Computed values

When rhombohedral HgCdTe2 [R3m] is calculated with r2SCAN meta-GGA, the V/N is 35 Å3/atom. When monoclinic Mo2W2Se7Te [Pm] (biaxial ε_∥ = -1%, (001) plane) is calculated with PBE0@PBE, the calculated energy gap is 1.8 eV. When ScInO3 [Pm-3m] is calculated with r2SCAN meta-GGA, the N(E) within ~0.2 eV of E_F is 0.403 states/eV per atom. We ran r2SCAN meta-GGA on orthorhombic Sn9Ge3O16 [C222] and found that its formation energy is -1.5 eV/atom. We ran DFT (PBE) on cubic SbNa3 and found that its orientationally averaged effective hole mass (harmonic average) is 0.130 m_e. When orthorhombic MnVCaSrO6 [Pmmm] is calculated with DFT (PBEsol) (remark: doubtful), the N(E) within ~0.2 eV of E_F is 0.202 states/eV per atom, the electron spin polarization in an energy window around E_F is -63.08 % and the highest spin magnetic moment among all atomic sites is 2.430 μB. When CuAu-ordered GaAlN2 [P-4m2] is calculated with DFT (PBE), the total (electronic + ionic) dielectric constant is 10. When cubic V2HgS4 [Fd-3m] is calculated with MACE-MPA-0 (machine-learned potential), the polycrystalline longitudinal elastic wave velocity v_l is 4.582 km s⁻¹, the speed of sound (shear waves, polycrystal) is 2.303 km s⁻¹ and the θ_D from elastic constants is 282.5 K. When La3Ti2N3O4 [I-4m2] (-1% uniaxial strain along [110]) is calculated with DFT (PBE), the orientationally averaged effective hole mass (harmonic average) is 0.624 m_e, the E_strain is 1.032 meV atom⁻¹ and the stress along the uniaxial loading direction (positive for tension) is -2.357 GPa. When cubic MnGa [Pm-3m] is calculated with MACE-MPA-0 (machine-learned potential) (remark: not the ground state), the formation energy is -0.1 eV/atom. When monoclinic SnGeSiN4 [Pm] ([100] axis strained uniaxially by +1%) is calculated with DFT (PBEsol) (remark: doubtful), the orientationally averaged effective hole mass (harmonic average) is 2.636 m_e. When monoclinic Ge2Sb2Te5 (GST225) [Cm] (biaxial ε_∥ = +1.2%, (100) plane) is calculated with DFT (PBEsol), the V/N is 30 Å3/atom. We ran EAM (force field) on WMo3 [Cmmm] (-1.5% uniaxial strain along [010]) and found that its lowest zone-center optical phonon frequency (negative if imaginary) is 97.07 cm^-1. We ran MACE-MPA-0 (machine-learned potential) on orthorhombic Bi2ZnO6 [Pmn2_1] and found that its V/N is 14 Å3/atom. We ran EAM (force field) on orthorhombic CuAl2 [Immm] and found that its V/N is 15 Å3/atom. When CuAl2 (I4/mcm) is measured, the volume is 14.96 Å³/atom (diffraction). When trigonal AlGaP2 [P3m1] is calculated with DFT (PBE), the C33 is 172.2 GPa, the C44 is 39.21 GPa, the ν (Hill average) is 0.249, the empirically predicted hardness H_V is 7.241 GPa, the polycrystalline longitudinal elastic wave velocity v_l is 6.745 km s⁻¹ and the speed of sound (shear waves, polycrystal) is 3.898 km s⁻¹.